Simulation summary

Within DFT (LDA), orthorhombic Cs2MnTe2 (Ibam) (-4.5% uniaxial deformation along [010], cell otherwise fixed) is found to have a largest single-site spin moment (m_max) of 4.672 μ_B. monoclinic TiS3 (P2_1/m) ((001) in-plane biaxial strain of -1.5%) was studied in PET-MAD-S 1.6+D3(BJ) (machine-learned potential), where its strain energy per atom equals 3.900 meV per atom and its mean in-plane stress (negative in compression) equals -2.332 GPa. trigonal GeTiO4 (P312) ((0001) in-plane biaxial strain of +1%) was studied in HSEsol, where its calculated Eg^dir equals 5.771 eV. monoclinic HfTiSi2 (P2_1/m) was studied in optB88-vdW, where its electronic density of states near the Fermi level (within about 0.2 eV) equals 0.286 states/eV per atom. Within PBE+U, monoclinic Fe3CoZr2O8 (C2/c) is found to have a ΔEf of -2.46 eV atom⁻¹. hexagonal Pd2PtNiGe2 (P-6m2) was studied in PET-OMat-S (machine-learned potential) (remark: without LO-TO splitting), where its ω_max(Γ) equals 257 cm^-1. monoclinic ZrWMo2N4 (P2/m) ((010) in-plane biaxial strain of -2%) was studied in PET-MAD-S 1.6 (machine-learned potential), where its volume per atom equals 10.3 Å^3/atom. Within SCAN, fcc Nb (remark: doubtful: the cell is unstable against strain in DFT) is found to have a C11 of -37.96 GPa, a C12 of 282.6 GPa and a C44 of -72.39 GPa. Experimentally, unstrained HgBr (I4/mmm) has a volume of 30.00 Å³/atom (diffraction). Within r2SCAN+D3(BJ), HgBr (I4/mmm) (+0.8% uniaxial strain along [100]) is found to have a volume per atom of 30.4 Å^3/atom. monoclinic CoPt3Si4 (Pm) was studied in DFT-PBE, where its volume per atom equals 14.5 Å^3/atom. NaMgAs (P4/nmm) (+2.4% biaxial strain in the (001) plane) was studied in SevenNet-0+D3(BJ) (machine-learned potential) (remark: without LO-TO splitting), where its ω_max(Γ) equals 280 cm^-1. Within PBE+D3(BJ), rhombohedral In2Te3 (R-3m) is found to have an electronic density of states near the Fermi level (within about 0.2 eV) of 0.286 states/eV per atom. Within BLYP, tetragonal TiCoNiAg (P4mm) is found to have an electronic density of states near the Fermi level (within about 0.2 eV) of 0.353 states/eV per atom, a mean carrier speed at the Fermi energy of 2.616 10⁵ m/s and a largest single-site spin moment (m_max) of 0.000 μ_B. monoclinic HfZr2TiSi4 (Pm) (under uniaxial strain of -2% in the [001] direction) was studied in PET-OMat-S (machine-learned potential), where its volume per atom equals 16.8 Å^3/atom. Within DFT-r2SCAN, Ti6GaSb (P-6m2) (at 2.5 GPa) is found to have a relative volume change of -1.833 %. Within DFT-PBEsol, hexagonal V3Pb (P6_3/mmc) ((0001) in-plane biaxial strain of -0.5%) is found to have an electronic density of states near the Fermi level (within about 0.2 eV) of 1.357 states/eV per atom, a strain energy per atom of 0.629 meV per atom and a mean in-plane stress (negative in compression) of -1.179 GPa. Bi2FeAlO6 (R3) (+2% biaxial strain in the (0001) plane, other dimensions held) was studied in PBE+U (remark: not the ground state), where its calculated E_gap equals 1.76 eV. Within DFT (LDA), Sc2InN3 (P-3m1) is found to have a volume per atom of 11.4 Å^3/atom. hexagonal Sc2GaAlO6 (P-6m2) was studied in DFT-PBEsol, where its θD from the mean sound velocity equals 700.1 K. tetragonal CdHg4S5 (I-4m2) was studied in rev-vdW-DF2 (remark: doubtful), where its C44 equals 20.56 GPa, its isotropic Poisson ratio (VRH) equals 0.389, its vL (polycrystal) equals 3.249 km s⁻¹, its transverse acoustic velocity vT in polycrystalline form equals 1.386 km s⁻¹ and its θD from the mean sound velocity equals 156.1 K. Within DFT-PBEsol, a sheet of Mn2SeTe (remark: not the ground state) is found to have a magnetic moment per atom of 1.14 μB per atom. Experimentally, FeCo (Pm-3m) has a saturation moment per atom of 2.42 μB (ordered alloy). alpha′-FeCo was studied in WC, where its magnetic moment per atom equals 2.26 μB per atom. Within rev-vdW-DF2, H4SnN2F2 (C2/m) (+1.5% shear strain between [001] and [010]) is found to have a conduction-band effective mass of 0.41 m_e. Na3AsP2H18 (P-3m1) (-0.75% biaxial strain in the (10-10) plane) was studied in DFT-PBE, where its volume per atom equals 9.2 Å^3/atom. In experiments on AlSb (zincblende, F-43m) at ambient pressure, the bulk modulus is 58 GPa. Within DFT-PBE, wurtzite AlSb (pressurized to 0.5 GPa) is found to have a bulk elastic modulus of 52 GPa. Experiment gives unstrained SiSe2 (phase not stated) a band gap of 2.4 eV. Within HSE06@PBE, SiSe2 (Ibam) (on the lattice of SiS2) is found to have a calculated E_gap of 1.89 eV. Within BLYP, IrCuAl5 (Cm) is found to have a calculated E_gap of 0.00 eV. tetragonal HfTiO4 (P-4m2) was studied in optB88-vdW (remark: without LO-TO splitting), where its ω_max(Γ) equals 690 cm^-1. Within DFT-HSE06, a sheet of WMoSe4 is found to have a calculated Eg^dir of 1.900 eV. Within DFT-PBEsol, tetragonal SbSe3 (P4/mmm) ([001]–[100] shear strain: +1.8%) is found to have an electronic density of states near the Fermi level (within about 0.2 eV) of 0.558 states/eV per atom, a strain energy per atom of 0.217 meV per atom and a σ_shear of 0.172 GPa. Within DFT-PBEsol, an ultrathin sheet of TiOCl is found to have a nearest-neighbor distance averaged over all atoms of 2.124 Å, a thickness between the outermost atoms of 4.909 Å, a lattice parameter a of 3.215 Å, a b-axis lattice constant of 3.974 Å and an average distance from the Ti site to its 4 nearest neighbors of 2.022 Å. Within DFT-r2SCAN, cubic Ba2MnVO6 (Fm-3m) is found to have a magnetic moment per atom of 0.40 μB per atom.